First-principles data

Calculations on tetragonal InGa2 (space group I41/amd) with HISS yield a volume of 21.3 Å³/atom.
Calculations on Hg2Zn2Se3Te (space group Pm) with DFT-PBEsol (remark: doubtful: two programs disagree under PBEsol) yield a volume of 26.8 Å³/atom.
With TM, we obtain for tetragonal Ti3Pt2Al (space group P4/mmm) a volume of 15.4 Å³/atom.
With SCAN, we obtain for inverse perovskite Ti3InN (under uniaxial strain of +1.5% in the [001] direction) a volume of 14.5 Å³/atom.
With DFT-r2SCAN, we obtain for orthorhombic Zn3Se2Te (space group Imm2) (biaxially strained by -3% in the (001) plane) a volume of 23.9 Å³/atom.
Calculations on orthorhombic SiC (space group Imm2) (at a pressure of 15 GPa) with DFT-PBEsol yield a volume of 10.2 Å³/atom. As measured, SiC (R3m) at ambient pressure has a volume of 10.33 Å³/atom (diffraction).
With DFT-PBEsol, we obtain for tetragonal NiCuIn4 (space group P4/mmm) a volume of 19.7 Å³/atom.
Calculations on orthorhombic ZrTa3Al2 (space group Fmm2) with DFT-r2SCAN yield a volume of 17.9 Å³/atom.